Crystal & Symmetry & System & Functional & Remark & Result & experimental value \\
\hline
TiSe5 & Cmcm & +2.4% biaxial strain in the (010) plane & r2SCAN+D3(BJ) & - & average volume per atom 25.1 Å^3/atom & - \\
MgHfPtZn & P4/nmm & - & GGA-PBEsol & doubtful & total energy with respect to the F-43m-ordered phase 36.57 meV per atom & - \\
SnSTe & P2/m & - & LDA (VWN) & - & DOS within ~0.2 eV of EF 0.222 states/eV per atom & - \\
Ta2AgNaN4 & C2 & I-4 order & evGW0@r2SCAN & - & calculated Eg 2.78 eV & - \\
LiPbCoH6 & P3m1 & - & LDA & - & me* 1.10 m₀ & - \\
AlB3N4 & Amm2 & - & MS1 & - & me* 0.62 m₀ & - \\
InGa4P2As3 & Imm2 & -1% uniaxial strain along [010] & SG4 & - & harmonic mean of the directional hole effective masses 0.305 m₀ & - \\
Pt3SSe5 & P31m & +1% uniaxial strain along [11-20] & CHGNet 0.3.0+D3(BJ) (machine-learned potential) & doubtful: it relaxed to a cell whose proportions differ from the given one's by over 8% & average volume per atom 18.9 Å^3/atom & - \\
Ga2Ag3Ni3 & Pmmm & on the lattice of Ni3Cu3Ga2 & r²SCAN & - & Debye temperature from elastic constants 434.8 K & - \\
O (oxygen) & C2/m & at 3 GPa & r2SCAN+D3(BJ) & - & average volume per atom 10.1 Å^3/atom & - \\
PtFe3 & Pm-3n & spins parallel & LDA & - & DOS within ~0.2 eV of EF 1.094 states/eV per atom; spin polarization ratio near the Fermi energy -39.80 %; highest spin magnetic moment among all atomic sites 2.591 μ_B & PtFe3 (Pm-3m): ordered moment = 2.7 μB (for Fe) \\
Zr2BP & Cmcm & - & MS1 & - & enthalpy of formation -0.92 eV atom⁻¹ & - \\
Tl2GeClBr3 & Immm & - & LDA & doubtful & k at 589 nm 0.357; refractive index at 193 nm 1.054 & - \\
RuGe & Pnma & - & rMS-RPBEl & - & DOS within ~0.2 eV of EF 0.789 states/eV per atom & - \\
Ti2SiMoC4 & C2/m & - & r²SCAN & - & enthalpy of formation -0.32 eV atom⁻¹ & - \\
ScCuTe2 & P-4m2 & - & HSE06+D3(BJ) & - & calculated Eg 2.02 eV & - \\
Gd2CN2O2 & P-3m1 & - & PBEsol+SOC & - & net spin moment 1.99 μB per atom & - \\
Ag6RbCsTe4 & C2/m & +1.6% uniaxial strain along [001], other dimensions held & LDA & doubtful: the result may have an error that comes from the set-up or the analysis & harmonic mean of the directional hole effective masses 0.596 m₀ & - \\
Al2GaSb3 & P3m1 & P3m1 order with 17% unlike pairs & PET-OMat-S (machine-learned potential) & - & average volume per atom 30.2 Å^3/atom & - \\
Ni2PdZrSi4 & Pm & - & GGA-PBEsol & - & enthalpy of formation -0.58 eV atom⁻¹ & - \\
Ge3S2Te4 & P3m1 & -1% biaxial strain in the (0001) plane & r2SCAN+rVV10 & - & (0001) out-of-plane strain 0.740 % & - \\
Co4Ti6Si3Ge3 & Amm2 & - & SevenNet-0 (machine-learned potential) & - & VRH shear modulus G 41.07 GPa; E_Hill 113.2 GPa; ν_VRH 0.378; longitudinal sound speed in the polycrystalline material 5.872 km s⁻¹; polycrystalline transverse sound velocity 2.600 km s⁻¹; Debye temperature from elastic constants 361.7 K & - \\
CaCu4As2 & R-3m & - & GGA-PBEsol & - & average volume per atom 15.5 Å^3/atom & - \\
RhTa & Cmmm & - & PBEsol+SOC & - & average electron speed at the Fermi level 4.210 10⁵ m/s & - \\